Simulation summary

Calculations on YIn3N4 (space group C2/m) with DFT (PBEsol) (remark: doubtful) yield a harmonic mean of the directional hole effective masses of 0.493 m0.

Calculations on Ge<sub>2</sub>Sc<sub>2</sub>Te<sub>5</sub> (space group P-3m1) (P-3m1 order with 14% unlike pairs) with optB88-vdW (remark: doubtful: it includes the strain energy of another functional's geometry) yield an E<sub>f</sub> of -0.7 eV atom⁻¹.

With DFT (PBEsol), we obtain for hexagonal BaVSe<sub>3</sub> (+2% biaxial strain in the (0001) plane, other dimensions held) (remark: doubtful: the k-mesh, or the interpolation on it, may be too coarse) a magnetic moment per atom of 0.2 μB per atom.

With DFT (r2SCAN), we obtain for TaSSe (space group R3m) a N(E) within ~0.4 eV of E<sub>F</sub> of 0.444 states/eV per atom.

With PBEsol+D3, we obtain for Sb3AlN3As (space group P3m1) (remark: doubtful) a N(E) within ~0.2 eV of E<sub>F</sub> of 0.285 states/eV per atom.

With DFT (PBEsol), we obtain for HfMo<sub>2</sub>TiO<sub>8</sub> (space group P2/m) (+1% uniaxial strain along [001]) a calculated band-gap energy of 0.0 eV.

Calculations on Ga<sub>2</sub>InP<sub>2</sub>As (space group Imm2) with PBE+D3(BJ) yield a harmonic mean of the directional hole effective masses of 0.148 m0.

Calculations on Ba<sub>2</sub>LaAu<sub>3</sub>O<sub>7</sub> (space group Pmmm) with MACE-MPA-0 (machine-learned potential) (remark: without LO-TO splitting) yield a highest phonon wavenumber at q = 0 (without LO–TO splitting) of 597 cm-1.

With GFN1-xTB (tight binding), we obtain for wurtzite GaN (space group P63mc) (+2.4% biaxial strain in the (11-20) plane) an E(ε) − E(0) of 8.960 meV/atom and a mean in-plane stress σ<sub>∥</sub> (positive = tensile) of 4.466 GPa.

Calculations on V<sub>3</sub>MoO<sub>6</sub> (space group R3) with DFT (PBEsol) yield a V/N of 10 Å3/atom.

Calculations on Al4Sb3As (space group P-43m) with DFT (r2SCAN) yield an electron effective mass of 0.18 m0.

With DFT (r2SCAN), we obtain for Co<sub>2</sub>Si (space group Fm-3m) (spins alternating (111) planes) a magnetic moment per atom of 0.0 μB per atom.

With DFT (PBE), we obtain for Ag<sub>6</sub>ZnSi (space group Pmm2) (+1.5% biaxial strain in the (001) plane) an a of 2.995 Å, a unit-cell parameter b of 9.277 Å, a cell length c of 5.002 Å, a mass per unit volume of 8.851 g/cc, an average nearest-neighbor distance of 2.797 Å and a shortest Zn–neighbor distance in the first coordination shell of 2.767 Å.

Calculations on VSn<sub>3</sub>S<sub>6</sub>Se<sub>2</sub> (space group P2/m) (+1.6% biaxial strain in the (001) plane) with PBE+D3(BJ) yield a maximum first-shell bond length around vanadium of 2.502 Å and an ε<sub>zz</sub> (z normal to the (001) plane) of -2.419 %.

With DFT (PBEsol), we obtain for Pb<sub>4</sub>GeSn<sub>3</sub> (space group P2) a N(E) within ~0.2 eV of E<sub>F</sub> of 0.174 states/eV per atom.

Calculations on Nd<sub>2</sub>O<sub>2</sub>S (space group P-3m1) with DFT (PBEsol) yield a mass per unit volume of 6.820 g/cc, an average nearest-neighbor distance of 2.431 Å, an a of 3.867 Å, a cell length c of 6.628 Å and an avg. NN distance at the S site (6 neighbors) of 2.902 Å. In experiments on it, the density is 6.22 g/cm³ and a = 3.94, c = 6.752 Å (powder, XRD pattern fitting).

With DFT (PBE), we obtain for nitratine (NaNO3) (space group R-3c) (at 1.5 GPa) a relative volume change of -5.122 %.

With PET-OMat-S (machine-learned potential), we obtain for RuCo<sub>8</sub>Ni (space group P3m1) an E<sub>f</sub> of 0.1 eV atom⁻¹.

Calculations on In<sub>2</sub>PSb (space group P-4m2) (+3.6% shear strain between [100] and [001]) with PET-OMat-S (machine-learned potential) yield a softest optical mode frequency at q = 0 (negative if unstable) of 49.37 cm-1.

With DFT (PBEsol), we obtain for HfSi<sub>2</sub>N<sub>4</sub> (space group R3m) (-2% biaxial strain in the (11-20) plane) a harmonic mean of the directional hole effective masses of 1.030 m0, an E(ε) − E(0) of 7.490 meV/atom and a mean in-plane stress σ<sub>∥</sub> (positive = tensile) of -5.905 GPa.

Calculations on monoclinic Ba<sub>2</sub>BiTaO<sub>6</sub> with DFT (PBE) yield an a of 10.56 Å, a unit-cell parameter b of 6.107 Å, a cell length c of 6.166 Å, a mass per unit volume of 7.774 g/cc, an average nearest-neighbor distance of 2.193 Å and a conventional unit cell angle β of 125.2 degrees.

Calculations on K2PbSnBr6 (space group P4/mmm) (at 2 GPa) with DFT (PBE) yield a relative volume change of -8.250 %.

Calculations on Bi1 Fe2 O6 Ti1 (space group #146) with rSCAN yield a N(E) within ~0.2 eV of E<sub>F</sub> of 0.701 states/eV per atom and a largest on-site spin moment of 3.780 μ_B.

With DFT-LDA, we obtain for cubic NaTaO<sub>3</sub> (space group Pm-3m) (+2% biaxial strain in the (001) plane) an E(ε) − E(0) of 15.22 meV/atom and a mean in-plane stress σ<sub>∥</sub> (positive = tensile) of 9.951 GPa.

Calculations on CoPt2Si6 (space group P-3m1) with DFT (PBEsol) yield a N(E) within ~0.2 eV of E<sub>F</sub> of 0.179 states/eV per atom.

With DFT (PBE), we obtain for Hf<sub>2</sub>Zr<sub>3</sub>O<sub>10</sub> (space group I4/mmm) (+3% biaxial strain in the (001) plane) an a of 3.714 Å, a cell length c of 25.26 Å, a mass per unit volume of 7.536 g/cc, an average nearest-neighbor distance of 2.243 Å, a shortest Zr–neighbor distance in the first coordination shell of 2.249 Å and a maximum first-shell bond length around zirconium of 2.251 Å.

Calculations on Pt<sub>3</sub>CoGeSi<sub>3</sub> (space group Pm) (on the lattice of Pt3PdGeSi3) with WC yield a N(E) within ~0.2 eV of E<sub>F</sub> of 0.316 states/eV per atom.

With GW (G₀W₀@PBE), we obtain for LuTaO<sub>4</sub> (space group P-4m2) (remark: doubtful) a calculated band-gap energy of 2.3 eV.

With DFT (PBE), we obtain for MoTi<sub>3</sub>Ge<sub>4</sub> (space group R3) (remark: doubtful: it includes the strain energy of another functional's geometry) an E<sub>f</sub> of -0.4 eV atom⁻¹.

With DFT (PBEsol), we obtain for MgInAlO<sub>4</sub> (space group R3m) (+0.8% biaxial strain in the (0001) plane) a V/N of 11 Å3/atom.

With rev-vdW-DF2, we obtain for B<sub>2</sub>NP (space group P-6m2) a harmonic mean of the directional hole effective masses of 0.119 m0, a G<sub>Hill</sub> of 45.33 GPa, a Young's modulus (Voigt–Reuss–Hill average) of 116.9 GPa, a C<sub>11</sub> of 439.2 GPa, a C<sub>12</sub> of 228.5 GPa and a C<sub>13</sub> of 3.09 GPa.

With CHGNet 0.3.0 (machine-learned potential), we obtain for β-Sn (+3% biaxial strain in the (001) plane) a V/N of 31 Å3/atom. When unstrained Sn (I41/amd) is measured, the volume is 27.05 Å³/atom (diffraction).